{"compound": "MnReFe4Al6", "space_group": "C2/m", "method": "DFT-PBEsol", "theoretical density [g/cm³]": 7.075, "mean nearest-neighbor separation [angstrom]": 2.472, "lattice parameter along the a axis [angstrom]": 8.245, "unit-cell parameter b [angstrom]": 5.788, "unit cell dimension c [angstrom]": 6.516, "lattice parameter β (conventional cell) [°]": 109.0}
{"compound": "Sn2SiGe3", "space_group": "Pmm2, No. 25", "system": "N_Ge (next to 2 Ge and 2 Si), on 1 of 12 sublattice sites", "method": "MACE-MPA-0 (machine-learned potential)", "substitution energy E_sub [eV]": 1.3}
{"compound": "(001)-oriented ZrTiSi surface", "space_group": "I4/mmm, No. 139", "system": "t_film = 14.7 Å", "method": "DFT-r2SCAN", "N(E) within ~0.2 eV of E_F [states/eV per atom]": 1.031}
{"compound": "TlMnSbI6", "space_group": "P312", "system": "(11-20) surface, 15.0 Å film", "method": "HISS", "computed band gap [eV]": 3.2}
{"compound": "Bi5S8", "space_group": "F-43m", "system": "neutral Bi interstitial, 26-atom cell", "method": "DFT-PBEsol", "N(E) within ~0.4 eV of E_F [states/eV per atom]": 0.131}
{"compound": "Sc3GaAl4N8", "space_group": "Cm, No. 8", "system": "Sc_i⁰, 32-atom cell, chemical potentials of the pure elements", "method": "DFT-HSE06", "remark": "doubtful: it includes the strain energy of another functional's geometry", "ΔE_f [eV]": 5.5}
{"compound": "Hf4CuGaC2", "space_group": "P-6m2, No. 187", "system": "Li_Cu, on 1 of 4 sublattice sites", "method": "MS0", "N(E) within ~0.4 eV of E_F [states/eV per atom]": 0.482}
{"compound": "ZrBr2Cl", "space_group": "Amm2, No. 38", "system": "V_Br⁰ (site 2 of 3), 32-atom cell, chemical potentials of the pure elements", "method": "PET-OMat-S (machine-learned potential)", "remark": "doubtful: it includes the strain energy of another functional's geometry", "ΔE_f [eV]": 3.2}
{"compound": "MgMoF6", "space_group": "P-31c", "method": "HISS", "remark": "doubtful", "computed widest DOS gap near the Fermi level E_F [eV]": 3.428}
{"compound": "hcp ruthenium", "system": "Be_Ru, on 1 of 36 sublattice sites", "method": "DFT-PBEsol", "N(E) within ~0.4 eV of E_F [states/eV per atom]": 0.820}
{"compound": "TaW3Se6Te2", "space_group": "P-6m2, No. 187", "system": "Nb_W (next to 3 Se and 3 Te), on 1 of 9 sublattice sites", "method": "rev-vdW-DF2", "N(E) within ~0.4 eV of E_F [states/eV per atom]": 0.364}
{"compound": "Hf5Te4", "space_group": "I4/m", "system": "Sn substituting for Hf (13-fold site), 1 in 15", "method": "DFT-PBEsol", "substitution energy E_sub [eV]": 1.9}
{"compound": "WAl5", "space_group": "P-1, No. 2", "system": "W_Al⁰ (next to 9 Al and 3 W), 36-atom simulation cell", "method": "DFT-r2SCAN", "N(E) within ~0.4 eV of E_F [states/eV per atom]": 0.259}
{"compound": "V2Cr3", "space_group": "I4/mmm", "system": "Zr substituting for V, 1 in 10", "method": "DFT-r2SCAN", "lattice parameter along the a axis [angstrom]": 2.902, "unit cell dimension c [angstrom]": 14.62, "⟨d_NN⟩ (dopant site, 8-fold coordination) [angstrom]": 2.605, "volumetric strain based on volume per atom [%]": 2.809}
{"compound": "(100)-oriented CoPtPdNi surface", "space_group": "I-4m2, No. 119", "system": "t_film = 7.5 Å", "method": "SOGGA", "N(E) within ~0.2 eV of E_F [states/eV per atom]": 1.495, "spin polarization around the Fermi energy [%]": -65.87, "maximum site-projected spin moment [Bohr magnetons]": 2.067}
{"compound": "rubidium tetrachloroaurate", "space_group": "C2/c, No. 15", "system": "Au_i⁰, 36-atom simulation cell", "method": "DD-RSH-CAM", "computed widest DOS gap near the Fermi level E_F [eV]": 2.279, "M_tot per cell [Bohr magnetons]": 1, "maximum site-projected spin moment [Bohr magnetons]": 0.283, "experiment": "undoped RbAuCl4 (layered ABX4 type, monoclinic, C2/c): optical gap 2.37 eV (powder absorption spectroscopy)"}